Relaxed structures from a DFT study of interstitial Ta in Sb2Te3 (R-3m)

They can include metastable forms and reference structures, such as a clean host or a free molecule. Learned potentials proposed many of the starting structures, and made any amorphous part.

A periodic cell (Sb20TaTe30, charge +5), relaxed in r2SCAN+rVV10 with forces of up to 0.15 eV/Å left:
51
Lattice="10.7161 -3.7122 0 -4.2864 2.4748 -10.3073 0 14.8487 0" pbc="T T T"
Te 4.303 2.418 -10.304
Te -4.254 2.47 -10.297
Te -0.007 9.905 -10.286
Te -2.091 13.614 -10.287
Te 2.173 13.607 -10.293
Ta 4.238 7.376 -9.327
Sb 2.152 1.178 -8.326
Sb 6.473 1.154 -8.315
Sb 4.345 4.561 -8.322
Sb -0.013 4.882 -8.275
Sb -2.138 8.635 -8.266
Sb 1.854 8.883 -8.263
Sb 0.049 12.442 -8.329
Sb 4.326 12.429 -8.299
Sb -2.084 16.111 -8.315
Sb 6.744 8.818 -8.241
Te 4.297 0.015 -6.601
Te -2.148 3.711 -6.563
Te 2.151 3.698 -6.616
Te 6.441 3.691 -6.589
Te -0.03 7.433 -6.583
Te 4.303 7.428 -6.627
Te -2.079 11.138 -6.57
Te 2.152 11.203 -6.566
Te 6.475 11.179 -6.602
Te 0.018 14.872 -6.61
Te 8.586 2.407 -3.788
Te 6.473 -1.292 -3.715
Te 0.054 2.436 -3.701
Te 4.311 2.445 -3.688
Te 2.137 6.174 -3.728
Te 6.411 6.217 -3.742
Te 0.043 9.924 -3.719
Te 4.336 9.91 -3.72
Te 8.637 9.873 -3.69
Te 2.21 13.604 -3.708
Sb 8.556 4.933 -2.278
Sb 6.436 1.185 -2.055
Sb 2.148 8.716 -2.063
Sb 8.617 -2.544 -2.036
Sb 2.181 1.253 -1.955
Sb 0.026 4.871 -2.03
Sb 4.203 4.95 -2.045
Sb 6.395 8.685 -2.014
Sb 0.071 12.436 -2.002
Sb 4.336 12.421 -2.016
Te 4.318 0.003 -0.003
Te 2.154 3.718 -0.037
Te 6.343 3.665 -0.035
Te 0.084 7.396 -0.049
Te 8.619 7.476 -0.014

A periodic cell (Sb20TaTe30, charge +4, net moment 1 μB), relaxed in r2SCAN+rVV10 with forces of up to 0.19 eV/Å left:
51
Lattice="10.7161 -3.7122 0 -4.2864 2.4748 -10.3073 0 14.8487 0" pbc="T T T"
Te 4.302 2.443 -10.297
Te -4.257 2.477 -10.29
Te 0 9.889 -10.278
Te 2.174 13.61 -10.293
Ta 4.245 7.343 -9.234
Sb 2.156 1.183 -8.334
Sb 6.469 1.155 -8.312
Sb 4.322 4.576 -8.299
Sb 0 4.9 -8.312
Sb -2.157 8.635 -8.285
Sb 1.854 8.846 -8.252
Sb 6.72 8.824 -8.287
Sb 0.036 12.435 -8.327
Sb 4.317 12.413 -8.309
Sb -2.081 16.119 -8.319
Te 4.291 0.008 -6.604
Te -2.144 3.721 -6.573
Te 2.14 3.699 -6.615
Te 6.43 3.696 -6.585
Te -0.038 7.433 -6.576
Te 4.383 7.482 -6.558
Te -2.094 11.141 -6.601
Te 2.142 11.184 -6.578
Te 6.469 11.173 -6.622
Te 0.02 14.865 -6.618
Te 8.591 2.438 -3.798
Te 6.49 -1.291 -3.735
Te 0.059 2.428 -3.702
Te 4.304 2.441 -3.705
Te 2.132 6.169 -3.746
Te 6.439 6.213 -3.727
Te 0.022 9.931 -3.703
Te 4.327 9.917 -3.707
Te 8.633 9.874 -3.673
Te 2.193 13.594 -3.691
Sb 8.561 4.932 -2.232
Sb 6.438 1.2 -2.091
Sb 0.033 4.888 -2.052
Sb 4.242 4.934 -2.056
Sb 2.152 8.698 -2.07
Sb 8.606 -2.532 -2.036
Sb 2.17 1.244 -1.957
Sb 6.409 8.672 -1.979
Sb 0.058 12.415 -1.962
Sb 4.333 12.402 -2.025
Te 6.337 3.667 -0.075
Te 4.332 0.013 -0.006
Te 2.152 3.72 -0.04
Te 0.094 7.393 -0.046
Te 8.582 7.476 -0.007
Te 2.231 11.153 -0.018

A periodic cell (Sb20TaTe30, charge +4, net moment 1 μB), relaxed in r2SCAN+rVV10:
51
Lattice="10.7161 -3.7122 0 -4.2864 2.4748 -10.3073 0 14.8487 0" pbc="T T T"
Te 2.171 6.159 -10.292
Te 0.03 9.87 -10.278
Te 4.313 9.881 -10.272
Te -2.094 13.63 -10.29
Te 2.16 13.581 -10.268
Te -2.118 6.163 -10.245
Ta 2.096 3.669 -8.957
Sb 6.377 1.233 -8.289
Sb -2.114 8.723 -8.272
Sb 2.184 8.662 -8.304
Sb 6.494 8.685 -8.301
Sb 0.017 12.315 -8.322
Sb 4.317 12.277 -8.295
Sb -2.124 16.062 -8.323
Sb 2.163 0.86 -8.207
Sb -0.314 5.128 -8.197
Sb 4.564 5.121 -8.228
Te -2.223 3.728 -6.559
Te 6.473 3.719 -6.554
Te 4.323 7.474 -6.568
Te 2.151 11.122 -6.604
Te 6.452 11.128 -6.594
Te -2.121 11.153 -6.586
Te -0.027 14.812 -6.571
Te 4.297 -0.03 -6.545
Te 0.004 7.474 -6.549
Te 2.167 3.789 -6.351
Te 6.457 -1.33 -3.826
Te 4.299 2.46 -3.767
Te -0.003 2.399 -3.723
Te 8.632 2.482 -3.729
Te 4.322 9.841 -3.692
Te 8.609 9.839 -3.671
Te 0.047 9.873 -3.652
Te 2.164 13.563 -3.674
Te 2.163 6.198 -3.638
Te 6.484 6.16 -3.648
Sb 6.428 1.165 -2.286
Sb 8.586 -2.529 -2.036
Sb 2.107 1.205 -2.025
Sb 4.279 4.922 -1.989
Sb -0.03 4.958 -2.03
Sb 8.625 4.967 -1.969
Sb 6.436 8.625 -1.977
Sb 4.301 12.326 -2.043
Sb 2.176 8.681 -1.949
Sb 0.015 12.378 -1.942
Te 0.008 0.012 -0.018
Te 4.285 -0.019 -0.037
Te 8.573 -0.022 -0.007
Te 0.071 7.397 -0.001

A periodic cell (Sb20TaTe30, charge +3), relaxed in r2SCAN+rVV10:
51
Lattice="10.7161 -3.7122 0 -4.2864 2.4748 -10.3073 0 14.8487 0" pbc="T T T"
Te 0.049 9.874 -10.279
Ta 4.261 7.384 -8.855
Sb 2.16 1.189 -8.359
Sb 6.468 1.159 -8.358
Sb 0.028 4.943 -8.399
Sb -2.199 8.679 -8.306
Sb 6.678 8.881 -8.266
Sb 0.021 12.438 -8.319
Sb 4.339 12.379 -8.332
Sb -2.096 16.111 -8.34
Sb 4.283 4.591 -8.212
Sb 1.839 8.822 -8.189
Te 4.305 0.002 -6.653
Te -2.109 3.715 -6.668
Te 2.093 3.685 -6.597
Te 6.455 3.695 -6.571
Te -0.084 7.434 -6.565
Te -2.109 11.146 -6.606
Te 2.141 11.203 -6.584
Te 0.024 14.875 -6.624
Te 6.467 11.279 -6.544
Te 4.312 7.538 -6.279
Te 8.622 2.402 -3.879
Te 6.456 -1.306 -3.779
Te 2.16 6.104 -3.755
Te 6.468 6.156 -3.805
Te 0.078 9.9 -3.783
Te 0.038 2.421 -3.712
Te 4.316 2.435 -3.705
Te 4.309 9.921 -3.664
Te 8.629 9.882 -3.678
Te 2.193 13.607 -3.681
Sb 8.584 4.873 -2.332
Sb 6.459 1.182 -2.082
Sb 0.006 4.92 -2.07
Sb 2.137 8.685 -2.076
Sb 8.543 -2.469 -2.024
Sb 2.152 1.268 -1.987
Sb 4.284 4.927 -2.048
Sb 6.439 8.628 -2.004
Sb 0.051 12.394 -2.011
Sb 4.29 12.389 -1.959
Te 2.159 3.743 -0.059
Te 6.482 3.701 -0.081
Te 2.244 11.125 -0.088
Te 4.361 0.049 -0.032
Te 8.599 -0.023 -0.032
Te 10.706 3.707 -0.013
Te 8.602 7.367 -0.008
Te 6.476 11.11 -0.021
Te 0.025 14.835 -0.005

A periodic cell (Sb20TaTe30, charge +1), relaxed in r2SCAN+rVV10:
51
Lattice="10.7161 -3.7122 0 -4.2864 2.4748 -10.3073 0 14.8487 0" pbc="T T T"
Te 2.181 6.261 -10.279
Te 2.116 13.624 -10.282
Te 0.01 9.911 -10.239
Te 4.39 9.861 -10.145
Sb 6.423 1.196 -8.395
Sb 0.015 5.019 -8.41
Sb -2.156 16.126 -8.376
Sb 2.143 1.255 -8.335
Sb 4.298 4.85 -8.336
Sb 6.41 8.496 -8.322
Sb -2.141 8.68 -8.28
Sb 2.091 8.774 -8.307
Sb 4.269 12.37 -8.315
Sb 0.037 12.479 -8.324
Te 4.243 0.068 -6.668
Te -2.143 3.731 -6.715
Te 6.425 3.701 -6.657
Te 2.129 3.765 -6.666
Te -0.05 7.46 -6.643
Te 2.134 11.2 -6.595
Te -0.044 14.921 -6.625
Te 4.246 7.421 -6.516
Te 6.359 11.485 -6.362
Te -1.963 11.087 -6.332
Ta 6.48 8.84 -5.583
Te -0.037 2.353 -3.798
Te 6.482 6.283 -3.762
Te 8.452 9.859 -3.77
Te 4.264 2.521 -3.663
Te 8.541 2.512 -3.7
Te 2.152 6.148 -3.732
Te 0.118 9.841 -3.67
Te 2.165 13.558 -3.685
Te 6.384 -1.076 -3.641
Te 4.477 9.791 -3.616
Sb 8.505 -2.36 -2.083
Sb -0.038 4.971 -2.071
Sb 2.069 1.271 -1.994
Sb 4.245 4.983 -1.993
Sb 8.659 4.979 -2.019
Sb 0.136 12.304 -1.975
Sb 6.388 1.37 -1.929
Sb 2.142 8.544 -1.888
Sb 4.284 12.424 -1.921
Sb 6.505 8.64 -1.803
Te 0.01 7.298 -0.194
Te 2.135 3.757 -0.055
Te 10.664 11.142 -0.055
Te 4.231 0.02 -0.032
Te 8.559 0.027 -0.025
Te 2.106 11.117 -0.047

A periodic cell (Sb20TaTe30, charge -1), relaxed in r2SCAN+rVV10:
51
Lattice="10.7161 -3.7122 0 -4.2864 2.4748 -10.3073 0 14.8487 0" pbc="T T T"
Te 0.052 9.89 -10.259
Te 4.266 9.912 -10.275
Te 6.4 13.596 -10.306
Te 2.099 13.657 -10.23
Sb 0.05 4.926 -8.397
Sb 4.312 4.892 -8.393
Sb 2.126 8.662 -8.356
Sb 4.197 12.391 -8.35
Sb -2.119 16.111 -8.358
Sb 2.138 1.24 -8.297
Sb 6.432 1.2 -8.329
Sb -2.127 8.652 -8.291
Sb -0.01 12.369 -8.296
Sb 6.349 8.721 -8.22
Te -2.124 3.761 -6.652
Te -0.022 7.41 -6.689
Te 4.253 0.06 -6.607
Te 6.421 3.739 -6.64
Te 2.133 3.812 -6.609
Te 2.123 11.151 -6.621
Te -0.028 14.878 -6.608
Te 4.189 7.283 -6.469
Te 6.361 11.33 -6.501
Te -1.899 10.993 -6.321
Ta 6.489 8.649 -5.526
Te 8.488 9.813 -3.869
Te 4.363 9.8 -3.79
Te 6.443 -1.181 -3.699
Te -0.023 2.402 -3.722
Te 4.255 2.469 -3.731
Te 8.565 2.46 -3.711
Te 2.116 6.197 -3.665
Te 6.452 6.328 -3.691
Te 2.145 13.547 -3.681
Te 0.14 9.836 -3.607
Sb 8.505 -2.417 -2.001
Sb 2.082 1.266 -1.963
Sb 6.371 1.282 -1.994
Sb -0.056 4.948 -1.997
Sb 8.679 4.946 -1.997
Sb 4.201 4.968 -2.015
Sb 0.094 12.303 -1.954
Sb 4.291 12.351 -2.024
Sb 2.218 8.601 -1.856
Sb 6.539 8.655 -1.801
Te 8.56 -0.032 -0.058
Te 2.141 3.729 -0.06
Te 0.014 7.453 -0.079
Te 4.275 -0.055 -0.041
Te 6.465 3.76 -0.016
Te 2.114 11.145 -0.01

A periodic cell (Sb20TaTe30, charge +2, net moment 1 μB), relaxed in r2SCAN+rVV10:
51
Lattice="10.7161 -3.7122 0 -4.2864 2.4748 -10.3073 0 14.8487 0" pbc="T T T"
Ta 4.344 7.379 -8.76
Sb 6.484 1.143 -8.394
Sb 0.053 4.967 -8.389
Sb 0.018 12.422 -8.351
Sb 4.304 12.355 -8.374
Sb -2.1 16.113 -8.362
Sb 2.158 1.181 -8.341
Sb -2.185 8.674 -8.301
Sb 1.895 8.824 -8.297
Sb 4.315 4.592 -8.221
Sb 6.704 8.88 -8.196
Te 4.309 -0.018 -6.683
Te -2.109 3.713 -6.686
Te 2.114 3.706 -6.589
Te 6.483 3.664 -6.574
Te -0.027 7.428 -6.606
Te -2.078 11.15 -6.553
Te 2.129 11.209 -6.611
Te 6.44 11.287 -6.552
Te 0.004 14.87 -6.642
Te 4.282 7.538 -6.202
Te 0.032 9.884 -3.882
Te 8.613 2.407 -3.825
Te 6.443 6.135 -3.812
Te 6.436 -1.269 -3.747
Te 0.028 2.416 -3.703
Te 4.319 2.445 -3.687
Te 2.153 6.1 -3.724
Te 4.29 9.929 -3.662
Te 8.587 9.875 -3.735
Te 2.177 13.62 -3.69
Sb 8.608 4.921 -2.336
Sb 0.004 12.357 -2.104
Sb 8.554 -2.456 -2.025
Sb 6.452 1.194 -2.034
Sb 2.147 1.257 -1.972
Sb -0.006 4.935 -2.031
Sb 4.296 4.943 -2.032
Sb 6.428 8.633 -2.029
Sb 2.16 8.667 -2.042
Sb 4.259 12.402 -1.96
Te 8.599 -0.085 -0.071
Te 4.226 7.466 -0.079
Te 2.172 11.133 -0.079
Te 4.341 0.041 -0.028
Te 2.164 3.746 -0.032
Te 6.503 3.734 -0.029
Te 8.589 7.346 -0.036
Te -0.012 7.414 -0.028
Te 6.453 11.109 -0.03
Te 0.013 14.807 -0.044

A periodic cell (Sb20TaTe30, charge +4, net moment 1 μB), relaxed in r2SCAN+rVV10:
51
Lattice="10.7161 -3.7122 0 -4.2864 2.4748 -10.3073 0 14.8487 0" pbc="T T T"
Te 2.177 6.225 -10.298
Te 0.007 9.889 -10.198
Te 4.345 9.881 -10.224
Te 2.126 13.648 -10.238
Sb 6.489 8.599 -8.554
Sb 6.416 1.168 -8.359
Sb -2.197 8.538 -8.357
Sb 4.178 12.474 -8.403
Sb -2.053 16.185 -8.42
Sb 2.136 1.308 -8.292
Sb 4.296 4.839 -8.325
Sb 0.005 5.012 -8.346
Sb 2.063 8.754 -8.296
Sb 0.053 12.51 -8.239
Te 6.409 3.631 -6.66
Te -2.131 3.734 -6.664
Te 4.241 0.054 -6.643
Te 2.15 3.764 -6.629
Te -0.035 7.447 -6.626
Te 2.119 11.192 -6.598
Te -0.038 14.944 -6.587
Te 4.29 7.422 -6.47
Te -2.126 11.105 -6.526
Te 6.396 11.484 -6.492
Ta 6.444 8.973 -5.654
Te 6.448 -1.142 -3.667
Te -0.015 2.419 -3.739
Te 4.286 2.523 -3.659
Te 8.572 2.513 -3.685
Te 2.14 6.153 -3.673
Te 4.504 9.798 -3.659
Te 8.465 9.768 -3.719
Te 0.079 9.854 -3.675
Te 2.179 13.562 -3.723
Te 6.438 6.243 -3.623
Sb 2.118 1.213 -2.067
Sb 4.327 12.466 -2.071
Sb 8.538 -2.428 -2.049
Sb 6.428 1.393 -1.95
Sb -0.045 4.943 -2.045
Sb 8.583 4.996 -2.007
Sb 2.056 8.545 -1.969
Sb 4.234 4.96 -1.9
Sb 0.099 12.292 -1.914
Sb 6.437 8.622 -1.771
Te 0.026 7.34 -0.088
Te 4.294 0.024 -0.025
Te 8.563 0.008 -0.004
Te 2.125 3.717 -0.002
Te 10.695 11.131 -0.043
Te 2.171 11.161 -0.002

A periodic cell (Sb38TaTe57, charge +5), relaxed in r2SCAN+rVV10:
96
Lattice="-4.2864 9.8991 -10.3073 -15.0026 3.7122 0 -4.2864 12.3739 10.3073" pbc="T T T"
Sb -8.623 12.344 -8.385
Sb -17.233 12.284 -8.337
Sb -12.86 12.28 -8.327
Te -4.323 7.393 -6.655
Te -10.698 11.124 -6.658
Te -6.459 11.12 -6.673
Te -8.595 14.835 -6.66
Te -15.018 11.114 -6.637
Te -17.211 14.801 -6.625
Te -12.833 14.791 -6.631
Te -12.923 9.927 -3.757
Te -10.733 6.142 -3.744
Te -6.423 6.185 -3.651
Te -17.178 9.908 -3.66
Te -8.517 9.927 -3.738
Te -4.244 9.911 -3.689
Te -15.031 13.661 -3.661
Te -6.398 13.66 -3.671
Te -10.711 13.62 -3.647
Te -12.855 17.317 -3.625
Te -8.588 17.323 -3.633
Te -17.128 17.373 -3.65
Sb -10.727 8.676 -2.315
Sb -8.574 4.898 -2.041
Sb -15.053 8.68 -2.024
Sb -6.393 8.667 -2.016
Sb -17.179 12.421 -2.014
Sb -12.901 12.426 -2.032
Sb -8.532 12.43 -2.001
Sb -19.196 16.207 -1.996
Sb -12.824 19.802 -1.954
Sb -8.584 19.787 -1.959
Sb -4.29 4.958 -1.935
Sb -14.928 16.132 -1.931
Sb -10.683 16.097 -1.931
Sb -6.424 16.109 -1.943
Sb -17.068 19.848 -1.95
Te -14.998 3.715 0.003
Te -10.722 3.706 0.035
Te -6.455 3.726 -0.004
Te -2.144 3.723 -0.006
Te -12.875 7.419 -0.018
Te -8.543 7.416 -0.049
Te -4.307 7.438 -0.008
Te -15.003 11.148 0.04
Te -6.43 11.137 0.037
Te -10.722 11.171 -0.04
Te -17.164 14.843 0.027
Te -12.868 14.83 -0.006
Te -8.562 14.838 -0.008
Te -19.304 18.565 0.009
Te -15.018 18.566 0.005
Te -10.722 18.553 0.004
Te -21.433 22.281 0.012
Te -17.161 22.286 0.011
Te -12.867 22.274 0.003
Ta -10.683 8.674 1.125
Sb -15.108 6.122 1.935
Sb -6.416 6.162 1.978
Sb -17.249 9.892 1.955
Sb -4.197 9.926 1.993
Sb -15.053 13.671 1.962
Sb -10.719 13.663 1.992
Sb -6.346 13.699 1.98
Sb -17.139 17.344 1.992
Sb -12.879 17.324 1.972
Sb -8.586 17.313 1.954
Sb -15.028 21.019 1.972
Sb -10.767 20.999 1.95
Sb -19.289 21.056 1.994
Sb -10.753 5.799 2.055
Sb -13.201 10.064 2.063
Sb -8.234 10.121 2.065
Te -12.852 19.792 3.644
Te -15.096 8.658 3.676
Te -6.393 8.657 3.701
Te -17.152 12.374 3.666
Te -12.885 12.429 3.674
Te -8.56 12.445 3.704
Te -19.262 16.108 3.675
Te -15.004 16.103 3.666
Te -10.72 16.091 3.653
Te -6.43 16.109 3.666
Te -17.139 19.808 3.671
Te -10.748 8.631 3.767
Te -17.185 14.83 6.631
Te -12.852 14.819 6.631
Te -6.445 11.136 6.672
Te -15.006 11.153 6.656
Te -10.718 11.151 6.673
Te -8.587 14.852 6.671
Te -19.313 18.561 6.655
Sb -15.008 13.553 8.274
Sb -17.177 17.276 8.289
Sb -10.682 13.627 8.358
Sb -6.447 13.614 8.352

A periodic cell (Sb38TaTe57, charge +4, net moment 1 μB), relaxed in r2SCAN+rVV10:
96
Lattice="-4.2864 9.8991 -10.3073 -15.0026 3.7122 0 -4.2864 12.3739 10.3073" pbc="T T T"
Sb -8.606 12.353 -8.391
Sb -17.211 12.29 -8.344
Sb -12.858 12.28 -8.322
Te -4.307 7.394 -6.672
Te -10.694 11.118 -6.667
Te -6.445 11.136 -6.7
Te -8.603 14.85 -6.69
Te -15.014 11.109 -6.648
Te -17.192 14.796 -6.609
Te -12.791 14.784 -6.614
Te -10.732 6.117 -3.799
Te -12.926 9.926 -3.792
Te -8.517 9.931 -3.805
Te -6.418 6.179 -3.66
Te -17.152 9.893 -3.656
Te -4.263 9.927 -3.704
Te -14.997 13.636 -3.657
Te -10.704 13.62 -3.655
Te -6.4 13.649 -3.688
Te -17.161 17.336 -3.637
Te -12.842 17.312 -3.627
Te -8.581 17.325 -3.636
Sb -10.7 8.665 -2.375
Sb -12.86 4.916 -2.016
Sb -8.582 4.927 -2.042
Sb -15.017 8.693 -2.014
Sb -6.426 8.657 -2.025
Sb -17.149 12.403 -2.021
Sb -12.878 12.387 -2.023
Sb -8.554 12.382 -1.997
Sb -19.242 16.146 -2.02
Sb -6.419 16.087 -1.966
Sb -12.82 19.806 -1.954
Sb -4.282 4.954 -1.936
Sb -14.924 16.115 -1.946
Sb -10.675 16.084 -1.942
Sb -17.076 19.833 -1.946
Sb -8.57 19.79 -1.949
Te -8.591 7.451 -0.086
Te -10.693 11.09 -0.052
Te -14.983 3.723 -0.003
Te -10.708 3.739 0.032
Te -6.458 3.728 -0.018
Te -2.127 3.72 -0.008
Te -12.824 7.43 -0.006
Te -4.306 7.44 -0.017
Te -15.025 11.156 -0.026
Te -17.169 14.838 0.018
Te -12.857 14.819 -0.014
Te -8.561 14.819 -0.016
Te -19.308 18.552 0.017
Te -15.014 18.556 -0.002
Te -10.718 18.551 -0.002
Te -21.425 22.276 0.009
Te -17.155 22.283 0.009
Te -12.863 22.27 0
Te -6.474 11.106 0.05
Ta -10.695 8.65 1.331
Sb -15.051 6.151 1.944
Sb -6.431 6.173 1.917
Sb -15.039 13.656 1.946
Sb -8.584 17.298 1.942
Sb -10.752 21.007 1.939
Sb -17.23 9.886 1.951
Sb -4.198 9.922 1.98
Sb -13.181 10.052 2.048
Sb -10.716 13.607 1.959
Sb -6.355 13.682 1.979
Sb -17.142 17.336 1.982
Sb -12.871 17.311 1.966
Sb -19.281 21.034 1.973
Sb -15.018 21.011 1.964
Sb -10.709 5.813 2.102
Sb -8.237 10.073 2.108
Te -17.141 12.375 3.649
Te -10.717 16.066 3.627
Te -12.847 19.786 3.63
Te -15.09 8.649 3.695
Te -6.37 8.63 3.708
Te -12.873 12.424 3.671
Te -8.558 12.421 3.71
Te -19.262 16.101 3.671
Te -15 16.086 3.652
Te -6.428 16.1 3.653
Te -17.137 19.796 3.666
Te -10.818 8.647 3.933
Te -17.176 14.835 6.636
Te -12.847 14.825 6.633
Te -6.44 11.129 6.673
Te -15.001 11.158 6.665
Te -10.717 11.154 6.679
Te -8.577 14.845 6.672
Te -19.298 18.552 6.658
Sb -14.998 13.58 8.283
Sb -6.42 13.612 8.348
Sb -10.685 13.632 8.351

A periodic cell (Sb38TaTe57, charge +5), relaxed in r2SCAN+rVV10:
96
Lattice="-4.2864 9.8991 -10.3073 -15.0026 3.7122 0 -4.2864 12.3739 10.3073" pbc="T T T"
Sb -8.597 12.363 -8.369
Sb -17.204 12.294 -8.33
Sb -12.84 12.294 -8.316
Te -4.316 7.399 -6.627
Te -15.015 11.116 -6.614
Te -10.695 11.126 -6.633
Te -6.438 11.135 -6.648
Te -17.194 14.796 -6.592
Te -12.831 14.795 -6.587
Te -8.597 14.842 -6.622
Te -10.729 6.129 -3.798
Te -12.917 9.921 -3.802
Te -8.514 9.927 -3.797
Te -6.43 6.184 -3.683
Te -17.184 9.902 -3.698
Te -4.262 9.921 -3.718
Te -15.02 13.643 -3.692
Te -10.712 13.617 -3.68
Te -6.398 13.654 -3.69
Te -17.154 17.349 -3.662
Te -12.861 17.315 -3.654
Te -8.59 17.318 -3.67
Sb -10.735 8.662 -2.355
Sb -8.59 4.903 -2.055
Sb -4.307 4.953 -1.951
Sb -15.067 8.67 -2.049
Sb -6.423 8.676 -2.04
Sb -17.196 12.418 -2.035
Sb -12.903 12.404 -2.042
Sb -8.544 12.404 -2.018
Sb -6.441 16.1 -1.951
Sb -19.232 16.182 -1.991
Sb -17.091 19.827 -1.956
Sb -12.839 19.795 -1.964
Sb -8.597 19.778 -1.977
Sb -14.952 16.113 -1.942
Sb -10.7 16.089 -1.947
Te -14.993 3.724 0.004
Te -10.721 3.72 0.045
Te -6.451 3.732 0.005
Te -2.135 3.726 -0.003
Te -12.859 7.428 -0.034
Te -8.566 7.425 -0.04
Te -4.308 7.436 -0.001
Te -15.005 11.139 0.039
Te -6.447 11.128 0.045
Te -10.715 11.15 -0.033
Te -17.16 14.838 0.02
Te -12.863 14.828 -0.011
Te -8.572 14.828 -0.01
Te -19.301 18.562 0.005
Te -15.012 18.562 -0.004
Te -10.718 18.555 0.002
Te -21.434 22.283 0.011
Te -17.16 22.287 0.013
Te -12.866 22.279 0.004
Ta -10.712 8.667 1.176
Sb -15.061 6.148 1.956
Sb -6.405 6.174 1.992
Sb -17.236 9.911 1.974
Sb -4.202 9.939 2.008
Sb -15.043 13.687 1.974
Sb -10.7 13.66 2.008
Sb -6.35 13.695 1.992
Sb -12.856 17.332 1.978
Sb -8.569 17.32 1.972
Sb -17.132 17.354 1.996
Sb -15.012 21.029 1.976
Sb -10.739 21.014 1.964
Sb -19.282 21.057 2.003
Sb -10.728 5.805 2.076
Sb -13.195 10.091 2.073
Sb -8.246 10.104 2.092
Te -15.088 8.673 3.709
Te -6.382 8.668 3.737
Te -17.151 12.391 3.693
Te -12.885 12.435 3.714
Te -8.548 12.446 3.737
Te -19.267 16.12 3.697
Te -15.002 16.109 3.688
Te -10.719 16.097 3.685
Te -6.43 16.108 3.698
Te -17.142 19.808 3.693
Te -12.856 19.796 3.668
Te -10.744 8.654 3.814
Te -15.012 11.149 6.631
Te -6.441 11.132 6.639
Te -17.177 14.825 6.603
Te -12.852 14.821 6.601
Te -8.588 14.839 6.64
Te -19.316 18.552 6.62
Te -10.72 11.143 6.654
Sb -15.014 13.552 8.266
Sb -6.461 13.601 8.339
Sb -17.183 17.269 8.267
Sb -10.7 13.616 8.351

A periodic cell (Sb38TaTe57, charge +4, net moment 1 μB), relaxed in r2SCAN+rVV10:
96
Lattice="-4.2864 9.8991 -10.3073 -15.0026 3.7122 0 -4.2864 12.3739 10.3073" pbc="T T T"
Sb -8.584 12.368 -8.361
Sb -17.192 12.293 -8.326
Sb -12.841 12.295 -8.303
Te -6.427 11.146 -6.653
Te -4.308 7.395 -6.628
Te -15.018 11.112 -6.621
Te -10.696 11.121 -6.626
Te -17.188 14.797 -6.57
Te -12.808 14.789 -6.571
Te -8.599 14.853 -6.641
Te -10.72 6.124 -3.831
Te -12.904 9.919 -3.824
Te -8.523 9.929 -3.838
Te -6.418 6.182 -3.703
Te -17.156 9.901 -3.695
Te -4.282 9.935 -3.746
Te -14.994 13.617 -3.692
Te -10.7 13.613 -3.702
Te -6.417 13.643 -3.713
Te -17.177 17.322 -3.662
Te -12.85 17.306 -3.663
Te -8.573 17.321 -3.679
Sb -10.712 8.656 -2.378
Sb -8.585 4.927 -2.061
Sb -6.432 8.669 -2.058
Sb -4.294 4.953 -1.964
Sb -15.025 8.684 -2.04
Sb -17.16 12.398 -2.035
Sb -12.879 12.378 -2.04
Sb -8.559 12.367 -2.024
Sb -19.261 16.125 -2.027
Sb -14.947 16.095 -1.96
Sb -10.684 16.075 -1.966
Sb -6.429 16.08 -1.978
Sb -17.096 19.818 -1.958
Sb -12.833 19.796 -1.972
Sb -8.578 19.787 -1.978
Te -8.579 7.434 -0.079
Te -14.982 3.731 -0.007
Te -10.71 3.745 0.041
Te -6.45 3.732 -0.01
Te -2.123 3.722 -0.009
Te -12.827 7.444 -0.029
Te -4.316 7.441 -0.02
Te -10.711 11.098 -0.036
Te -15.043 11.162 -0.036
Te -17.171 14.839 0.013
Te -12.855 14.817 -0.018
Te -8.568 14.813 -0.016
Te -19.304 18.547 0.013
Te -10.714 18.55 -0.003
Te -15.01 18.553 -0.007
Te -21.427 22.28 0.007
Te -17.155 22.284 0.011
Te -12.861 22.273 0
Te -6.481 11.104 0.058
Ta -10.677 8.634 1.346
Sb -6.42 6.182 1.944
Sb -15.028 6.17 1.962
Sb -17.222 9.904 1.971
Sb -4.199 9.929 2.004
Sb -13.169 10.065 2.044
Sb -10.707 13.609 1.986
Sb -15.031 13.661 1.965
Sb -6.356 13.678 1.999
Sb -17.13 17.341 1.995
Sb -12.85 17.312 1.982
Sb -8.571 17.302 1.971
Sb -19.277 21.034 1.989
Sb -15.006 21.018 1.979
Sb -10.731 21.02 1.964
Sb -10.706 5.816 2.114
Sb -8.249 10.061 2.134
Te -6.362 8.644 3.747
Te -15.081 8.667 3.719
Te -17.145 12.385 3.69
Te -12.882 12.421 3.713
Te -8.555 12.424 3.745
Te -19.267 16.107 3.7
Te -14.998 16.084 3.681
Te -10.718 16.071 3.672
Te -6.429 16.097 3.696
Te -17.145 19.799 3.692
Te -12.85 19.788 3.67
Te -10.794 8.66 3.954
Te -15.001 11.148 6.621
Te -10.719 11.145 6.649
Te -6.433 11.125 6.63
Te -17.162 14.836 6.604
Te -12.844 14.823 6.594
Te -8.579 14.839 6.626
Te -19.297 18.55 6.611
Sb -15.004 13.567 8.263
Sb -10.699 13.623 8.332
Sb -6.435 13.603 8.321
Sb -17.158 17.296 8.275
